Calculated properties

Within DFT (r2SCAN), HfNb7C2N6 (Pmm2) (-3.6% biaxial strain in the (100) plane) is found to have a lattice constant a of 4.483 Å, a lattice constant b of 4.259 Å, a lattice constant c of 8.694 Å, a density of 9.373 g/cm³, a mean distance to the nearest neighbour of 2.135 Å and a shortest distance from Nb to its first shell of neighbours of 2.129 Å.
AgCuI2 (P3m1) was studied in DFT (LDA), where its elastic constant C33 equals 76.84 GPa and its elastic constant C44 equals 5.29 GPa.
In experiments on unstrained MnBi2Se4 (C2/m), the ordered moment is 3.45 μB (single crystal, for Mn, 4.2 K, single-crystal neutron diffraction). Within DFT (PBEsol), MnBi$_2$Se$_4$ (#12) (-1% (001) biaxial strain) is found to have a largest spin moment on one atom of 4.062 μB, an energy relative to the unstrained cell of 1.479 meV/atom and a mean in-plane stress, positive in tension of -0.856 GPa.
As measured, NiSi (Pnma) has a volume of 12.09 Å³/atom (diffraction). orthorhombic NiSi (#62) was studied in DFT (LDA), where its volume equals 12 Å³/atom.
YGa3Al2N6 (Cm) was studied in PBE+D2 (remark: doubtful: it includes the strain energy of another functional's geometry), where its formation energy equals -1.0 eV/atom.
Measurements on MnZn (Pm-3m) find a volume of 14.47 Å³/atom (diffraction). Within DFT (PBEsol), MnZn (Pm-3m) is found to have a volume of 13 Å³/atom.
Within GLLB-SC, Ga$_2$AlN$_3$ (#164) (pressure: 8 GPa) is found to have an electron effective mass of 0.32 m_e.
PbH$_2$ (#62) was studied in DFT (PBEsol), where its formation energy equals 0.4 eV/atom.
Mo$_6$GaBi (#200) was studied in PET-OMAD-S (machine-learned potential) (remark: without LO-TO splitting), where its highest zone-center phonon equals 248 cm-1.
Within DFT (r2SCAN), PdNiSi$_2$ (#11) (remark: doubtful: it includes the strain energy of another functional's geometry) is found to have a formation energy of -0.5 eV/atom.
Within PBE+D3(BJ), Mo2SSe2Te (P3m1) is found to have a calculated smallest direct gap of 1.388 eV.
Within DFT (LDA), Co3NiSi8 (Pmmm) (+3% uniaxial strain along [001], other dimensions held) is found to have a density of states within about 0.4 eV of the Fermi level of 0.303 states/eV per atom.
Er6Co2Ga (Immm) was studied in DFT (PBE), where its volume equals 23 Å³/atom.
Within DFT (PBE), 4H-Ge (P63/mmc) (+2% biaxial strain in the (0001) plane, other dimensions held) is found to have an energy relative to the unstrained cell of 8.146 meV/atom and a mean in-plane stress, positive in tension of 2.708 GPa.
Within DFT (PBEsol), ordered Sn$_{0.5}$Si$_{0.5}$O$_2$ (#4) (uniaxially strained by +3.6% along [100]) is found to have a calculated smallest direct gap of 2.600 eV.
Within DFT (PBE), ordered InGa$_{0.5}$Al$_{0.5}$O$_3$ (#187) (uniaxially strained by +2.25% along [0001]) is found to have a calculated band gap of 1.8 eV.
Al2AsSb (R3m) (+0.75% biaxial strain in the (0001) plane) was studied in DFT (LDA), where its energy relative to the unstrained cell equals 1.128 meV/atom and its mean in-plane stress, positive in tension equals 0.984 GPa.
Within PET-OMAD-S (machine-learned potential), GaAlAsBi (Pmm2) is found to have a formation energy of -0.1 eV/atom.
TiSiC$_2$ (#156) was studied in DFT (PBEsol), where its volume equals 12 Å³/atom.
Ba$_3$Ti$_2$SnO$_9$ (#123) was studied in rigid-ion Morse (force field), where its volume equals 13 Å³/atom.
Na6SbBi (P-6m2) was studied in DFT (PBE) (remark: doubtful), where its shear modulus (Hill average) equals 11.07 GPa, its Young's modulus (Hill average) equals 27.54 GPa, its elastic constant C11 equals 38.07 GPa, its elastic constant C12 equals 14.60 GPa, its elastic constant C13 equals 3.73 GPa and its elastic constant C33 equals 41.77 GPa.
When Nb (Im-3m) is measured, the band gap is 0 eV (a metal, no gap). Nb (#139) was studied in r²SCAN+rVV10, where its calculated band gap equals 0.0 eV.
Measurements on unstrained ZnS (4H, P63mc) find a band gap of 3.85 eV. Within HSE06@PBE, 4H-ZnS (shear strain of +1.5% between the [11$\bar{2}$0] and [1$\bar{1}$00] directions) is found to have a calculated smallest direct gap of 3.420 eV.
Within DFT (PBEsol), Be$_5$Hf (#191) is found to have a resistivity times mean free path, ρλ (along c) of 20.67 10⁻¹⁶ Ω m².
Within PBE+D3(BJ), BiInSb$_2$Te$_6$ (#8) (uniaxially strained by -1% along [010]) is found to have a longest distance from Sb to its first shell of neighbours of 3.231 Å and a mean transverse strain of 0.341 %.
AuGaCl4 (C2/m) (at 1 GPa) was studied in r²SCAN+rVV10, where its calculated smallest direct gap equals 1.783 eV.
As measured, SiO2 (P42/mnm) has a volume of 7.77 Å³/atom (300 K, diffraction). stishovite (SiO$_2$) was studied in DFT (PBEsol), where its volume equals 8 Å³/atom.
Within PET-OMat-S (machine-learned potential), SnGeSiS$_6$ (#9) (pressure: 2 GPa) is found to have a volume of 24 Å³/atom.
Within revTPSS, Ba2TiHfO6 (Fm-3m) is found to have a calculated smallest direct gap of 2.443 eV.
WGeO4 (Pnna) (+1% biaxial strain in the (010) plane) was studied in DFT (PBE), where its hole mass (harmonic mean over directions) equals 3.029 m_e, its energy relative to the unstrained cell equals 0.975 meV/atom and its mean in-plane stress, positive in tension equals 1.426 GPa.
Within DFT (r2SCAN), ordered Cd$_{0.5}$Hg$_{0.5}$Se$_{0.5}$Te$_{0.5}$ (#156) (-3% (0001) biaxial strain) is found to have a strain normal to the (0001) plane of 2.493 %.
Within DFT (PBEsol), Sn6SiO8 (P63mc) (-2.4% biaxial strain in the (0001) plane, other dimensions held) is found to have a calculated band gap of 1.3 eV.